With r²SCAN+U, we obtain for Li2VO3 [Fddd] a calculated band gap E$_{g}$ of 1.47 eV. With r2SCAN, we obtain for B2AsP [I-42d] a ρ$_{calc}$ of 4.19 g/cm3, a ΔE vs. competing phases of 17 meV atom⁻¹ and a cohesive energy (E$_{coh}$) of 4.95 eV/atom. Calculations on tetragonal lithium perchlorate [No. 121] with the RPA on parting layers (on PBE's orbitals, with r²SCAN+rVV10's spacing and relaxation) yield an ACFDT-RPA exfoliation energy E$_{exf}$ of 12.1 meV/Å². Calculations on CdPtCl6 [R-3] with r²SCAN+rVV10 yield a formation energy from the elements of -0.92 eV/atom. Calculations on rhombohedral RbAuI$_{2}$ [No. 166] with PBE yield a formation energy from the elements of -0.79 eV/atom. Calculations on monoclinic Fr$_{2}$ZrCdPo$_{4}$ [No. 5] with the RPA on the volume (on PBEsol's orbitals) yield a V$_{0}$ (RPA) of 45.10 Å^3/atom. Calculations on tetragonal Be$_{4}$AlS$_{5}$ [No. 82] with r2SCAN yield a formation energy from the elements of -1.00 eV/atom. Calculations on trigonal LiTlSe$_{2}$ [No. 164] with r2SCAN yield a ρ$_{calc}$ of 6.71 g/cm3 and a cohesive energy (E$_{coh}$) of 2.80 eV/atom. With HSE06, we obtain for triclinic Pb$_{5}$Ta$_{2}$O$_{8}$I$_{4}$ [No. 1] a calculated E$_{g}$ (direct) of 2.66 eV. Calculations on hexagonal Os$_{3}$Ir$_{2}$Cu [No. 187] with r2SCAN yield a ρ$_{calc}$ of 20.43 g/cm3, a cohesive energy (E$_{coh}$) of 7.05 eV/atom and a D(E$_{F}$) of 0.72 per eV per atom. With r2SCAN, we obtain for MnFeCo4Si2 [P4/mmm] a ρ$_{calc}$ of 7.65 g/cm3, a ΔE vs. competing phases of -13 meV atom⁻¹, a cohesive energy (E$_{coh}$) of 4.99 eV/atom and a D(E$_{F}$) of 0.18 per eV per atom. Calculations on orthorhombic FeSbO$_{3}$ [No. 54] with r2SCAN yield a maximum magnetic moment on an individual atom of 3.54 Bohr magnetons, a magnetic polarization J of 0.00 T and a lowest energy among non-FM spin configurations, referenced to FM of -324 meV per magnetic atom. In experiments on LaBN2 (P-1), the volume is 12.64 Å³/atom (diffraction). Calculations on LaBN2 [R-3c] with r²SCAN+rVV10 yield an average volume per atom of 12.9 Å^3/atom. Calculations on orthorhombic copper aluminum sulfide [No. 62] with PBE yield a formation energy from the elements of -0.76 eV/atom. Calculations on BaSc2ZrS6 [P312] with r²SCAN+rVV10 yield a formation energy from the elements of -2.16 eV/atom. With r²SCAN+U, we obtain for monoclinic barium cerium niobate [No. 12] a formation energy from the elements of -3.40 eV/atom.